DFT results

ordered Ga0.75Al0.25N in Pm
functional: SevenNet-l3i5 (machine-learned potential)
shear modulus (Hill average): 98.80 GPa
Young's modulus (Hill average): 249.8 GPa
Poisson's ratio (Hill average): 0.264
Vickers hardness (empirical estimate): 14.92 GPa
longitudinal speed of sound in a polycrystal: 7.629 km/s
transverse speed of sound in a polycrystal: 4.319 km/s

ordered InSe0.25S0.75 in P3m1
functional: PET-OMat-S+D3(BJ) (machine-learned potential)
shear modulus (Hill average): 15.48 GPa
Young's modulus (Hill average): 39.70 GPa
elastic constant C11: 70.49 GPa
elastic constant C12: 25.71 GPa
elastic constant C13: 14.08 GPa
elastic constant C33: 39.68 GPa

ordered Cd0.375Hg0.625S in P3m1
functional: PET-MAD-S 1.6 (machine-learned potential)
shear modulus (Hill average): 12.70 GPa
Young's modulus (Hill average): 35.43 GPa
elastic constant C11: 75.29 GPa
elastic constant C12: 51.77 GPa
elastic constant C13: 42.62 GPa
elastic constant C33: 83.86 GPa

AgRu3Si2 in P6/mmm
functional: SevenNet-l3i5 (machine-learned potential)
shear modulus (Hill average): 40.65 GPa
Young's modulus (Hill average): 114.0 GPa
elastic constant C11: 224.2 GPa
elastic constant C12: 170.3 GPa
elastic constant C13: 181.7 GPa
elastic constant C33: 246.3 GPa

SnSb2O6 in R3
functional: SevenNet-l3i5 (machine-learned potential)
shear modulus (Hill average): 15.06 GPa
Young's modulus (Hill average): 40.05 GPa
elastic constant C11: 64.81 GPa
elastic constant C12: 51.13 GPa
elastic constant C13: -0.18 GPa
elastic constant C33: 120.8 GPa

ordered ZnSe0.5Te0.5 in P-4m2
functional: Stillinger-Weber (force field)
shear modulus (Hill average): 31.72 GPa
Young's modulus (Hill average): 83.41 GPa
energy relative to the R3m structure: -7.89 meV/atom
Poisson's ratio (Hill average): 0.315
longitudinal speed of sound in a polycrystal: 4.637 km/s
transverse speed of sound in a polycrystal: 2.410 km/s

wurtzite InSb in P63mc
functional: RPBE+D3
remark: doubtful
shear modulus (Hill average): 18.06 GPa
Young's modulus (Hill average): 47.02 GPa
elastic constant C11: 64.86 GPa
elastic constant C12: 32.08 GPa
elastic constant C13: 20.28 GPa
elastic constant C33: 81.61 GPa
lab value: InSb (F-43m): shear modulus 22.1 GPa (isotropic average of measured elastic constants); InSb (zincblende, F-43m): Young's modulus 61.9 GPa (isotropic polycrystal average)

Y2MnIrPb2 in P-4m2
functional: PET-OMat-S (machine-learned potential)
shear modulus (Hill average): 27.36 GPa
Young's modulus (Hill average): 72.66 GPa
elastic constant C11: 103.5 GPa
elastic constant C12: 42.53 GPa
elastic constant C13: 53.89 GPa
elastic constant C33: 134.6 GPa

VW2N3 in R32
functional: SevenNet-l3i5 (machine-learned potential)
shear modulus (Hill average): 121.8 GPa
Young's modulus (Hill average): 325.3 GPa
elastic constant C11: 479.5 GPa
elastic constant C12: 241.7 GPa
elastic constant C13: 222.6 GPa
elastic constant C33: 664.8 GPa

Ti2PtCu in P4/mmm
functional: PET-OMat-S (machine-learned potential)
shear modulus (Hill average): 31.84 GPa
Young's modulus (Hill average): 89.32 GPa
elastic constant C11: 172.8 GPa
elastic constant C12: 153.4 GPa
elastic constant C13: 143.7 GPa
elastic constant C33: 158.3 GPa

Cu2ScGaO4 in P-3m1
functional: DFT-PBE
shear modulus (Hill average): 49.91 GPa
Young's modulus (Hill average): 133.5 GPa
elastic constant C11: 201.0 GPa
elastic constant C12: 73.04 GPa
elastic constant C13: 88.97 GPa

AlMoCo6 in P-6m2
functional: EAM (force field)
shear modulus (Hill average): 36.65 GPa
Young's modulus (Hill average): 101.2 GPa
elastic constant C11: 177.6 GPa
elastic constant C12: 143.1 GPa
elastic constant C13: 91.58 GPa
elastic constant C33: 274.2 GPa

K2Be2AsBi in P-6m2
functional: PET-OMAD-S (machine-learned potential)
shear modulus (Hill average): 24.32 GPa
Young's modulus (Hill average): 58.61 GPa
elastic constant C11: 98.64 GPa
elastic constant C12: 25.83 GPa
elastic constant C13: 7.95 GPa
elastic constant C33: 45.19 GPa

ZrMo3Fe3Ge6 in Cmm2
functional: PET-OMat-S (machine-learned potential)
remark: not the ground state
shear modulus (Hill average): 84.20 GPa
Young's modulus (Hill average): 214.5 GPa
Poisson's ratio (Hill average): 0.274
longitudinal speed of sound in a polycrystal: 5.779 km/s
transverse speed of sound in a polycrystal: 3.226 km/s
elastic Debye temperature: 428.8 K

Cd2AsCl in P3m1
functional: DFT-PBE
shear modulus (Hill average): 6.36 GPa
Young's modulus (Hill average): 17.46 GPa
elastic constant C11: 49.23 GPa
elastic constant C12: 38.51 GPa
elastic constant C13: 10.44 GPa
elastic constant C33: 21.46 GPa

In3GaTeSe3 in Pm
functional: PET-MAD-S 1.6+D3(BJ) (machine-learned potential)
shear modulus (Hill average): 15.59 GPa
Young's modulus (Hill average): 39.47 GPa
Poisson's ratio (Hill average): 0.266